Simulation summary

monoclinic HfGe2Si3N8 [C2/m, #12] was studied in HSE06 hybrid DFT, where its calculated widest gap near the Fermi level equals 2.533 eV and its calculated gap between filled and empty levels equals 2.533 eV.

Within HSE06 hybrid DFT, a lead atom occupying a niobium lattice site in ferroelectric LiNbO3 (1/8 substitution) is found to have a calculated widest gap near the Fermi level of 3.328 eV, a calculated gap between filled and empty levels of 0.000 eV, a net spin moment of the cell of 1 μB and a largest spin moment on one atom of 0.205 μB. In experiments on undoped LiNbO3 (R3c), the optical gap is 3.81 eV (optical absorption).

Within HSE06 hybrid DFT, rhombohedral cobalt manganese titanium oxide CoMn2TiO6 [R3, #146] is found to have a calculated widest gap near the Fermi level of 2.211 eV, a calculated gap between filled and empty levels of 2.211 eV and a largest spin moment on one atom of 4.492 μB.

A scandium atom occupying a niobium lattice site in rhombohedral perovskite KNbO3 (1/7 substitution) was studied in AM05, where its calculated widest gap near the Fermi level equals 1.912 eV and its calculated gap between filled and empty levels equals 0.000 eV.

tetragonal GaAlAsSb [P-4m2, #115] was studied in HSE06 hybrid DFT, where its calculated widest gap near the Fermi level equals 1.200 eV and its calculated gap between filled and empty levels equals 1.200 eV.

monoclinic YNbO4 was studied in WC, where its calculated widest gap near the Fermi level equals 3.596 eV and its calculated gap between filled and empty levels equals 3.596 eV. In experiments on it, the band gap is 4.4 eV (transmittance).

N substituting for O in CaOF [C2/m] (25% N) was studied in optB86b-vdW (remark: doubtful), where its calculated widest gap near the Fermi level equals 1.982 eV.

Within TPSSh, rhombohedral tin bismuth tantalum oxide Sn2BiTaO6 [R3, #146] is found to have a calculated widest gap near the Fermi level of 2.721 eV and a calculated gap between filled and empty levels of 2.721 eV.

Within DD-RSH-CAM, S [P32] is found to have a calculated widest gap near the Fermi level of 3.579 eV and a calculated gap between filled and empty levels of 3.579 eV. Experiment gives S (native sulfur, Fddd) a band gap of 2.6 eV (approximate).

Within r2SCAN+rVV10, an indium atom occupying an aluminum lattice site in orthorhombic K2H2AlOF5 [Cmcm, #63] (1/4 substitution) (remark: doubtful: it relaxed to a cell whose proportions differ from the given one's by over 8%) is found to have a calculated widest gap near the Fermi level of 6.005 eV and a calculated gap between filled and empty levels of 6.005 eV.

Sn substituting for Sb in GaAlSb2 [I-42d] (1 in 16) was studied in HSE06 hybrid DFT, where its calculated widest gap near the Fermi level equals 1.141 eV and its calculated gap between filled and empty levels equals 0.000 eV.

Within DFT-LDA, an iodine atom occupying a selenium lattice site in a sheet of Bi2S2Se (1/7 substitution) is found to have a calculated widest gap near the Fermi level of 0.868 eV and a calculated gap between filled and empty levels of 0.000 eV.

Within HSE06+D3(BJ), monoclinic Hf4S7Te [Pm, #6] is found to have a calculated widest gap near the Fermi level of 0.237 eV and a calculated gap between filled and empty levels of 0.237 eV.

Within WC, a tellurium atom occupying a phosphorus lattice site in wurtzite BP (1/18 substitution) is found to have a calculated widest gap near the Fermi level of 0.929 eV and a calculated gap between filled and empty levels of 0.000 eV. In experiments on undoped BP (zinc blende, F-43m), the band gap is 2.0 eV.

rhombohedral K3CuC4N4 [R3c, #161] was studied in PBEsol+SOC, where its calculated widest gap near the Fermi level equals 4.157 eV and its calculated gap between filled and empty levels equals 4.157 eV.

A barium atom occupying a potassium lattice site in rhombohedral potassium thallium chloride KTlCl2 [R3m, #160] (1/7 substitution) was studied in HSE06 hybrid DFT, where its calculated widest gap near the Fermi level equals 3.266 eV, its calculated gap between filled and empty levels equals 0.973 eV, its net spin moment of the cell equals 1 μB and its largest spin moment on one atom equals 0.123 μB.